crystal & symmetry & system & theory & remark & computed band gap [eV] & observed \\
\hline
Ge$_{2}$SiC & R$\bar{3}$m, #166 & at 2 GPa & r2SCAN+rVV10 & - & 0.00 & - \\
hcp lutetium & - & -1.5% uniaxial strain along [11-20] & r2SCAN & - & 0.00 & unstrained Lu (P63/mmc): band gap = 0 eV (a metal, no gap) \\
AuYSTe & R$\bar{3}$m, #166 & on the lattice of LaAuSTe & HSE06+D3(BJ) & doubtful & 0.26 & - \\
delta′-niobium mononitride & P6$_{3}$/mmc, #194 & -1.5% uniaxial strain along [11-20] & PBEsol & - & 0.00 & unstrained NbN (δ, cubic, Fm-3m): band gap = 0 eV (a metal, no gap) \\
neon & P6$_{3}$/mmc, #194 & at 8 GPa & B3PW91 & - & 16.30 & Ne (Fm-3m) at ambient pressure: band gap = 21.7 eV (exciton series limit in absorption and reflection) \\
carbon dioxide & P4$_{2}$/mnm, #136 & - & HSE06+D3 & - & 8.32 & - \\
CuPbMg2O4 & Pmm2 & - & PBEsol+DMFT & - & 2.56 & - \\
AgPtCu2 & P2/c & -1% biaxial strain in the (001) plane & PBEsol & - & 0.00 & - \\
Ba2UMgS6 & Fm-3m & - & HSE06 & - & 1.69 & - \\
C$_{5}$H$_{5}$Br$_{5}$ & P2$_{1}$/c, #14 & - & HSE06+D3(BJ) & - & 4.93 & - \\
Pt$_{2}$Nb$_{2}$Se$_{5}$Te$_{3}$ & P3m1, #156 & - & HSE06 & - & 0.00 & - \\
Sr3V2O8 & R-3m & +0.75% uniaxial strain along [1-100] & PBEsol & - & 3.64 & unstrained Sr3V2O8 (rhombohedral, R-3m): optical gap = 3.85 eV (fundamental absorption boundary, optical absorption) \\
AlInGaScN$_{4}$ & Pm, #6 & - & r2SCAN & - & 2.10 & - \\
SnHf$_{2}$S$_{4}$Te$_{2}$ & P3m1, #156 & -0.8% biaxial strain in the (0001) plane & HSE06+D3(BJ) & - & 0.00 & - \\
Ti4AlN3 & P63/mmc & +2% biaxial strain in the (10-10) plane & HSE12s & - & 0.00 & unstrained Ti4AlN3 (P63/mmc): band gap = 0 eV (a metal, no gap) \\
zircon-type hafnium orthosilicate & - & -0.5% biaxial strain in the (001) plane & HSE06 & - & 7.28 & unstrained HfSiO4 (amorphous): band gap = 6.0 eV \\
Mg$_{6}$Ca$_{3}$Sb$_{2}$NAs$_{3}$ & P31m, #157 & - & HSE06 & - & 2.07 & - \\
Hg$_{3}$GeO$_{4}$ & P1, #1 & +0.75% biaxial strain in the (100) plane & TASK & - & 2.68 & - \\
AuAgIn2 & P3m1 & at 3 GPa & r2SCAN & - & 0.00 & - \\
C5H5ClIAs & P21/m & - & DD-RSH-CAM & - & 4.51 & - \\
HgMg$_{3}$Se$_{4}$ & Pmm2, #25 & - & HSE06 & - & 2.25 & - \\
Cu$_{2}$ScLaCa$_{2}$Se$_{6}$ & Pm, #6 & - & HSE06 & - & 1.36 & - \\
Ag2ZnAl2S5 & Cm & - & evGW0@r2SCAN & - & 2.62 & - \\
MgCd3ZnS3Se2 & P1 & P1 order with 47% unlike pairs & HISS & - & 2.59 & - \\
PdMoNb$_{6}$ & Cmmm, #65 & at 6 GPa & r2SCAN-L & - & 0.00 & - \\
KNa4I5 & Immm & - & LDA & - & 3.25 & - \\
Ga$_{7}$N$_{2}$As$_{3}$Sb$_{2}$ & R3m, #160 & at 2 GPa & HSE06 & - & 0.00 & - \\
C$_{16}$H$_{2}$Br$_{2}$F$_{10}$N$_{4}$ & P$\bar{1}$, #2 & - & HSE06+D3 & - & 2.95 & - \\
GaYSiGe & P4/mmm, #123 & - & HISS+SOC & - & 0.00 & - \\
carbon ditelluride & Pbcn, #60 & - & DSH & - & 1.99 & - \\
chalcopyrite zinc silicon arsenide & I$\bar{4}$2d, #122 & +3.6% uniaxial strain along [001] & r2SCAN & - & 1.44 & unstrained ZnSiAs2 (chalcopyrite, I-42d): band gap = 1.7 eV (300 K, direct) \\
Ni$_{2}$PtCo$_{2}$Mn$_{3}$ & Fmm2, #42 & - & HSEsol & - & 0.00 & - \\